Computed values

We ran PET-OMAD-S (machine-learned potential) on In4BP2As3 (R3m) (remark: without LO-TO splitting) and found that its highest zone-center phonon frequency is 689 cm-1.
When MoW2ZrC4 (C2/m) is calculated with RPA@r²SCAN (remark: doubtful: the cells may differ in a second way, such as a distortion that only some of them made, so their differences needn't come from the stated change), the formation energy is -0.18 eV/atom.
When CoZr4N5 (I4/m) (spins ferromagnetic) is calculated with PBEsol, the volume is 11.4 Å³/atom.
In the lab, SiC (cubic, F-43m) shows a smallest direct gap of 6.0 eV (300 K). When 75R-SiC is calculated with B3LYP, the computed smallest direct gap is 4.781 eV.
In experiments on Bi1.5In0.5Se3 (alloy, R-3m), the band gap is 0.6 eV (film, optical). When InBi3Se6 (R-3m) (R-3m order with 17% unlike pairs) is calculated with HSE06+D3(BJ), the computed band gap is 0.97 eV.
When CdSnSSe (P63mc) is calculated with r²SCAN+rVV10, the lattice constant a is 4.147 Å, the lattice constant c is 15.66 Å, the density is 4.874 g/cm³ and the mean distance to the nearest neighbour is 2.602 Å.
We ran PBEsol on Ti3Rh6Fe2Ir (C2/m) and found that its mean distance from the Ir site to its 12 nearest neighbours is 2.677 Å.
We ran OFR2 on Pt4FePd3 (P4/mmm) and found that its net magnetic moment is 0.49 μB/atom.
When SnRaLiNaSe4 (I-4) is calculated with PBEsol, the formation energy is -1.12 eV/atom.
When PdCr2Te6 (P-31m) (at 8 GPa) is calculated with PBEsol+SOC, the density of states within about 0.2 eV of the Fermi level is 0.426 states/eV per atom, the largest spin moment on one atom is 2.484 μB and the largest orbital moment on one atom, in size is 0.015 μB.
We ran r²SCAN-L on ordered Zr1.5Ti1.5Ga (P-6m2) (on the lattice of Zr3Ti3Sn2) (remark: doubtful: the average over energy may be far from the value at the Fermi level itself, and can even change the other way) and found that its density of states within about 0.2 eV of the Fermi level is 0.895 states/eV per atom.
We ran r²SCAN on Al4GaN5 (I-4m2) and found that its density is 3.877 g/cm³, its mean distance to the nearest neighbour is 1.896 Å, its lattice constant a is 3.110 Å, its lattice constant c is 21.94 Å and its mean distance from the Al site to its 4 nearest neighbours is 1.893 Å.
When In2Ga3AlAs6 (C222) (+3% biaxial strain in the (001) plane) is calculated with PET-MAD-S 1.6 (machine-learned potential), the energy relative to the unstrained cell is 12.00 meV/atom and the mean in-plane stress, positive in tension is 2.560 GPa.
When SiSb (R3m) is calculated with LDA, the density of states within about 0.2 eV of the Fermi level is 0.055 states/eV per atom, the shear modulus (Hill average) is 23.05 GPa, the Young's modulus (Hill average) is 56.31 GPa, the elastic constant C11 is 110.9 GPa, the elastic constant C12 is 30.38 GPa and the elastic constant C13 is 16.24 GPa.
When Pt3Sn2S5Se5 (P3m1) is calculated with r²SCAN+D3(BJ), the volume is 21.6 Å³/atom.
We ran PET-OMAD-S+D3(BJ) (machine-learned potential) on ordered Ta0.25Nb0.75P2 (P1) (+2.4% biaxial strain in the (001) plane) and found that its energy relative to the unstrained cell is 14.97 meV/atom and its mean in-plane stress, positive in tension is 6.567 GPa.